{"compound": "orthorhombic Ca2SrTeN4", "space_group": "Pmn21", "method": "TASK", "remark": "doubtful", "direction-averaged hole mass m_h (harmonic mean) [m0]": 2.091}
{"compound": "monoclinic Sn2MoZrS8", "space_group": "C2/m", "system": "+2.4% uniaxial strain along [100], other dimensions held", "method": "PET-MAD-S 1.6 (machine-learned potential)", "E_strained − E_unstrained [meV per atom]": 3.710, "uniaxial stress (tension positive) [GPa]": 2.104}
{"compound": "monoclinic MgGeO3", "space_group": "P21/m", "system": "+3% uniaxial strain along [010]", "method": "SCAN0", "computed direct gap E_g,dir [eV]": 6.080, "measured": "unstrained MgGeO3 (Pbca): optical gap 5.68 eV (polycrystal, 295 K, diffuse reflectance)"}
{"compound": "YInCu2O2Se2", "space_group": "P4mm", "method": "MACE-MPA-0 (machine-learned potential)", "volume per atom [Å³/atom]": 16.9}
{"compound": "rhombohedral InRu4Nb3", "space_group": "R-3m", "system": "+1.5% biaxial strain in the (0001) plane, other dimensions held", "method": "HSE12s", "computed E_g [eV]": 0.00}
{"compound": "Sc3BiN", "space_group": "Pm-3m", "method": "MS2", "density of states within about 0.2 eV of the Fermi energy [states/eV per atom]": 0.868}
{"compound": "tetragonal SnPbAl2Rb2", "space_group": "P4mm", "system": "+6.75% shear strain between [110] and [001]", "method": "vdW-DF2", "remark": "doubtful", "density of states within about 0.2 eV of the Fermi energy [states/eV per atom]": 0.191}
{"compound": "rhombohedral Zr2HfS3Se3", "space_group": "R3", "method": "rev-vdW-DF2", "heat of formation [eV atom⁻¹]": -1.54}